Calculated properties

SevenNet-l3i5+D3(BJ) (machine-learned potential) gives 4H-SiC (No. 186) (P63mc starting geometry) a volume per atom of 10.3 Å³ per atom. As measured, SiC (R3m) has a volume of 10.35 Å³/atom (diffraction).
PBE+D3(BJ) predicts that alpha-PtO2 (P-3m1) (+2.4% biaxial strain in the (0001) plane) has a volume per atom of 12.1 Å³ per atom.
PET-MAD-S 1.6 (machine-learned potential) predicts that ScTiIr<sub>4</sub> (No. 216) has a volume per atom of 16.2 Å³ per atom.
optB88-vdW gives HfCoGa (No. 189) ((10-10) biaxial strain, ε = -4.5%) a volume per atom of 14.5 Å³ per atom.
PET-OMAD-S (machine-learned potential) gives CuZnO<sub>2</sub> (No. 156) (under 10 GPa pressure) a volume per atom of 10.8 Å³ per atom.
MACE-MPA-0 (machine-learned potential) gives Ag6Cu6Sn3Sb (Pmm2) (-4.5% biaxial strain in the (001) plane) a volume per atom of 17.0 Å³ per atom.
GGA-PBE gives NbMo<sub>2</sub> (No. 164) a volume per atom of 16.4 Å³ per atom.
GGA-PBEsol gives 15R-ZnS a volume per atom of 19.2 Å³ per atom. When ZnS (R3m) is measured, the volume is 19.85 Å³/atom (15-layer polytype, diffraction).
SevenNet-l3i5 (machine-learned potential) predicts that AlTaO<sub>4</sub> (No. 119) has a volume per atom of 11.8 Å³ per atom. Measurements on AlTaO4 (C2/m) find a volume of 11.73 Å³/atom (diffraction).
GGA-PBEsol predicts that ThSn<sub>2</sub>O<sub>6</sub> (No. 162) has a volume per atom of 13.8 Å³ per atom.
GGA-PBE gives alpha-BiFeO<sub>3</sub> (under 7.5 GPa pressure) a volume per atom of 12.0 Å³ per atom. Experimentally, BiFeO3 (R3c) at ambient pressure has a volume of 12.36 Å³/atom (296 K, diffraction).
GGA-PBEsol predicts that W<sub>3</sub>Hf<sub>5</sub>Si<sub>6</sub>Ge<sub>2</sub> (No. 25) (uniaxial [010] strain of -2.4%) has a volume per atom of 16.5 Å³ per atom.